DFT results

DFT (r2SCAN) predicts that MgZr3N4 (Pm-3m) (remark: doubtful) has a formation energy per atom of -1.8 eV atom⁻¹. DFT (PBEsol) gives monoclinic RbCuAg2Se2 (No. 12) a formation energy per atom of -0.4 eV atom⁻¹. Measurements on CdSe (P63mc) find a formation enthalpy of -144 kJ/mol (at 298 K, from vapour pressures and emf measurements). DFT-LDA predicts that CdSe (Cmcm) (remark: doubtful: it includes the strain energy of another functional's geometry) has a formation energy per atom of -0.4 eV atom⁻¹. DFT (r2SCAN) gives trigonal HfWNbC3 (No. 156) a formation energy per atom of -0.6 eV atom⁻¹. DFT-LDA predicts that monoclinic Cu2CdIn2Se5 (No. 8) (remark: doubtful: it includes the strain energy of another functional's geometry) has a formation energy per atom of -0.4 eV atom⁻¹. DFT (PBEsol) predicts that rhombohedral Ti2W2C3 (No. 160) has a formation energy per atom of -0.4 eV atom⁻¹. rSCAN gives monoclinic Sc6YGaN8 (No. 5) (remark: doubtful: it includes the strain energy of another functional's geometry) a formation energy per atom of -1.9 eV atom⁻¹. DFT (PBEsol) predicts that AgOF (C2/m) has a formation energy per atom of -0.5 eV atom⁻¹. hybrid DFT (HSE06) predicts that rhombohedral CaLi4Sb2 (No. 166) has a formation energy per atom of -0.9 eV atom⁻¹. PET-OMat-S (machine-learned potential) gives tetragonal Hf4CoP (No. 124) a formation energy per atom of -0.6 eV atom⁻¹. DFT (r2SCAN) gives monoclinic MgCo2O3 (No. 12) a formation energy per atom of -1.7 eV atom⁻¹. DFT (r2SCAN) predicts that HfTi2PdNi3Sb4 (Pm) has a formation energy per atom of -0.5 eV atom⁻¹. vdW-DF-cx gives TiAg2Al5 (I4/mmm) a formation energy per atom of -0.2 eV atom⁻¹. DFT (r2SCAN) gives rhombohedral La3O (No. 167) a formation energy per atom of -1.5 eV atom⁻¹. TM predicts that orthorhombic PdPtSi2 (No. 26) has a formation energy per atom of -0.6 eV atom⁻¹. r²SCAN+D3(BJ) gives rhombohedral BiSbSeTe2 (No. 160) a formation energy per atom of -0.3 eV atom⁻¹. DFT (PBEsol) gives TiCoCu (I4mm) a formation energy per atom of -0.2 eV atom⁻¹. r²SCAN+rVV10 predicts that tetragonal GeSc2Te4 (No. 119) has a formation energy per atom of -0.9 eV atom⁻¹. hybrid DFT (HSE06) gives cubic Fe3CoN4 (No. 215) (remark: doubtful: it includes the strain energy of another functional's geometry) a formation energy per atom of 0.5 eV atom⁻¹. PET-OMat-S (machine-learned potential) gives ZrNbTi2V2Ru2 (P-4m2) a formation energy per atom of -0.2 eV atom⁻¹. DFT (PBEsol) predicts that orthorhombic SrLaVO4 (No. 65) has a formation energy per atom of -3.0 eV atom⁻¹. DFT (PBEsol) predicts that tetragonal Ba2SnZr3O9 (No. 123) has a formation energy per atom of -3.1 eV atom⁻¹. TM gives rhombohedral ordered AlP0.8As0.2 (No. 166) a formation energy per atom of -0.3 eV atom⁻¹. rSCAN predicts that monoclinic Ba2AlSiP (No. 11) (remark: doubtful: it includes the strain energy of another functional's geometry) has a formation energy per atom of -0.8 eV atom⁻¹.